r²SCAN+D3(BJ) predicts that beta-In2Se3 has a crystallographic density Dx of 6.087 g/cm3, a mean NN distance of 2.704 Å, an a-axis lattice constant of 3.960 Å, a lattice parameter c of 28.12 Å and a mean first-shell distance at the Se site of 2.795 Å. Measurements on it find a = 4.025, c = 28.762 Å (α (rhombohedral, R)). Measurements on In2Se3 (orthorhombic) find a density of 5.67 g/cm³.

PBE gives trigonal InAlN2 in P3m1 (-2% biaxial strain in the (11-20) plane) a calculated Eg^dir of 0.970 eV. In the lab, Al0.5In0.5N (alloy, wurtzite, P63mc) shows an optical gap of 2.56 eV (film, sputtered on sapphire, degenerate n-type 10^20-10^21 cm-3, Burstein-Moss shifted).

PET-OMat-S (machine-learned potential) predicts that Fe2CoAl in P4/mmm has an average volume per atom of 11.9 Å³ per atom.

PBE predicts that orthorhombic GeSi3O8 in Cmmm (+1.6% biaxial strain in the (001) plane, other dimensions held) has a directional harmonic mean hole mass ⟨1/mh*⟩⁻¹ of 1.335 m₀.

PBE gives trigonal MnZn5O6 in P3m1 (+3% uniaxial strain along [11-20], other dimensions held) a calculated electronic band gap of 0.00 eV.

PBE predicts that orthorhombic K2CuAs in Cmcm (-2.25% biaxial strain in the (001) plane) has an a-axis lattice constant of 9.923 Å, a unit cell dimension b of 7.451 Å, a lattice parameter c of 6.086 Å, a crystallographic density Dx of 3.198 g/cm3, a mean NN distance of 2.849 Å and a minimum distance from Cu to its nearest neighbors of 2.350 Å.

r2SCAN predicts that a two-dimensional crystal of SnGeS2Se2 (+1% uniaxial strain along a shortest lattice vector) has an electron affinity χ of 5.67 eV.

PBE gives fluorite-type SrCl2 (+0.75% shear strain between [110] and [001]) a lowest zone-centre optic mode frequency (negative when imaginary) of 125.4 cm⁻¹, an average high-frequency dielectric constant of 2.884 and a mean long-wavelength refractive index of 1.698. As measured, unstrained SrCl2 (Fm-3m) has a refractive index of 1.65 (at 589 nm). As measured, unstrained SrCl2 (fluorite, Fm-3m) has an electronic permittivity of 2.72 (low temperature).

PET-OMat-S (machine-learned potential) gives NiAs-type PtSn (-1% uniaxial strain along [11-20]) an E_strained − E_unstrained of 0.534 meV atom⁻¹ and a longitudinal stress in uniaxial tension (+) or compression (−) of -0.751 GPa.

SCAN gives monoclinic YScAl4N6 in Cm (-1.5% biaxial strain in the (001) plane) a directional harmonic mean hole mass ⟨1/mh*⟩⁻¹ of 0.528 m₀.

GW (G₀W₀@PBE) predicts that tetragonal BaTiO3 in P4mm (+1.5% biaxial strain in the (001) plane, other dimensions held) has a calculated Eg^dir of 3.797 eV. In experiments on unstrained BaTiO3 (tetragonal, P4mm), the smallest direct gap is 3.05 eV (single crystal, 298 K, from k^2 extrapolation, optical absorption edge).

PBE predicts that tetragonal YScInN3 in I4mm has an a-axis lattice constant of 3.345 Å, a lattice parameter c of 14.17 Å, a crystallographic density Dx of 6.092 g/cm3, a mean NN distance of 2.279 Å, a minimum distance from Sc to its nearest neighbors of 2.235 Å and a largest Sc–ligand distance in the first coordination shell of 2.365 Å.

r2SCAN gives Y3TiO6 in P-62m (+2.25% biaxial strain in the (0001) plane) an out-of-plane strain ε⊥ for the (0001) orientation of -1.734 %.

MACE-MPA-0 (machine-learned potential) gives trigonal InScO3 in P3m1 (-1.2% biaxial strain in the (11-20) plane) an average volume per atom of 12.0 Å³ per atom.

PBE predicts that In3Al3As3Bi2Sb in Cm has an average volume per atom of 30.7 Å³ per atom.

PBEsol predicts that otavite (CdCO3) in R-3c has a conduction-band effective mass of 0.58 m₀.

GFN1-xTB (tight binding) gives WZ AlAs (-1.5% biaxial strain in the (0001) plane) an average volume per atom of 21.2 Å³ per atom. Measurements on unstrained AlAs (F-43m) find a volume of 22.67 Å³/atom (diffraction).

PBE gives monoclinic Sn2Ge3Si3 in Cm (+1% uniaxial strain along [100]) an a-axis lattice constant of 13.89 Å, a unit cell dimension b of 4.148 Å, a lattice parameter c of 7.189 Å, a crystallographic density Dx of 4.393 g/cm3, a mean NN distance of 2.488 Å and a minimum distance from Ge to its nearest neighbors of 2.397 Å.

PBE gives Ru4Ge3Si in R3 (-2% biaxial strain in the (0001) plane) (remark: doubtful: the gap is so narrow that the bands may be crossed or inverted) a calculated electronic band gap of 0.13 eV.

r2SCAN predicts that Hf2TaTiN4 in Cmmm has an average DOS within approximately ±0.2 eV of the Fermi level of 0.382 states/eV per atom.

PBEsol gives ZrNF in F-43m (-0.5% uniaxial strain along [001]) a lowest zone-centre optic mode frequency (negative when imaginary) of 261.3 cm⁻¹ and an average high-frequency dielectric constant of 6.828.

GW (G₀W₀@PBE) gives cubic LaAlO3 in Pm-3m (-2.25% biaxial strain in the (001) plane) a calculated Eg^dir of 4.518 eV. Measurements on unstrained LaAlO3 (perovskite, R-3c) find a band gap of 5.6 eV.

PBEsol gives orthorhombic BaCaTi2O6 in Imm2 a crystallographic density Dx of 5.004 g/cm3, a mean NN distance of 2.020 Å, an a-axis lattice constant of 5.559 Å, a unit cell dimension b of 7.802 Å, a lattice parameter c of 5.648 Å and a mean Ca-site bond distance (CN = 12) of 2.809 Å.

PET-OMAD-S (machine-learned potential) gives AgCuAl2 in P-3m1 an average volume per atom of 16.8 Å³ per atom.